When unstrained Ni2Si (Pnma) is measured, the volume is 10.87 Å³/atom (diffraction). At the PET-OMat-S (machine-learned potential) level, orthorhombic dinickel silicide (+1% strain applied along the [100] axis) shows a V/N of 11.0 A^3/atom.
As measured, unstrained La2Ti2O7 (P21) has a volume of 12.65 Å³/atom (diffraction). According to r2SCAN meta-GGA, pyrochlore lanthanum dititanate ((001) in-plane biaxial strain of -1%) has a V/N of 12.7 A^3/atom.
At the DFT (PBEsol) level, monoclinic AlGaSc<sub>2</sub>O<sub>6</sub> (Cm, #8) shows a V/N of 10.6 A^3/atom.
At the PET-OMat-S+D3(BJ) (machine-learned potential) level, hexagonal WSSe (P-6m2, #187) (at a pressure of 1 GPa) shows a V/N of 18.4 A^3/atom.
According to DFT (PBEsol), trigonal TaCr<sub>3</sub>CN<sub>3</sub> (P3m1, #156) has a V/N of 8.7 A^3/atom.
According to SevenNet-0 (machine-learned potential), β-HfMo2O8 (C2/c) (+2% biaxial strain in the (001) plane) has a V/N of 13.8 A^3/atom.
As measured, unstrained LiAlO2 (P41212) has a volume of 10.52 Å³/atom (diffraction). At the r2SCAN meta-GGA level, α-lithium aluminate (-1.5% strain applied along the [0001] axis) shows a V/N of 7.9 A^3/atom.
At the SevenNet-l3i5 (machine-learned potential) level, tetragonal PbCdNiFe (P4mm, #99) shows a V/N of 17.4 A^3/atom.
At the GFN1-xTB (tight binding) level, trigonal ordered WS<sub>0.25</sub>Se<sub>1.75</sub> (P3m1, #156) (+1.2% strain applied along the [1-100] axis) shows a V/N of 18.7 A^3/atom.
At the MACE-MPA-0 (machine-learned potential) level, orthorhombic ScGe<sub>2</sub>TaO<sub>6</sub> (Pmm2, #25) shows a V/N of 13.9 A^3/atom.
According to DFT (PBE), orthorhombic CdBe<sub>3</sub>O<sub>4</sub> (Amm2, #38) has a V/N of 9.7 A^3/atom.
At the DFT (PBEsol) level, tetragonal AlGaLu<sub>6</sub>C<sub>2</sub> (P4/mmm, #123) shows a V/N of 20.4 A^3/atom.
According to DFT (PBEsol), rhombohedral BiTlSeTe (R3m, #160) ((0001) in-plane biaxial strain of -3%) has a V/N of 30.5 A^3/atom.
In experiments on NaNbO3 (Pbcm), the volume is 11.88 Å³/atom (diffraction). According to DFT-LDA, NaNbO3 (Pnma) has a V/N of 11.3 A^3/atom.
At the DFT (PBEsol) level, rhombohedral AlInO<sub>3</sub> (R3c, #161) shows a V/N of 10.2 A^3/atom.
At the SevenNet-0 (machine-learned potential) level, orthorhombic TaRuO<sub>4</sub> (Cmmm, #65) shows a V/N of 11.5 A^3/atom.